Compound & Symmetry & Theory & Result & expt. \\
\hline
Ti$_{2}$PtNiSi$_{4}$ & Pm, no. 6 & GGA-PBEsol & density of states N(E) averaged over approximately E$_{F}$ ± 0.2 eV 0.315 states/eV per atom & - \\
chromium diantimonide & Pnn2, no. 34 & LAK & magnetic moment per atom 0.00 Bohr magnetons per atom & CrSb2 (I4/mcm): saturation moment per atom = 0.4 μB (saturation moment) \\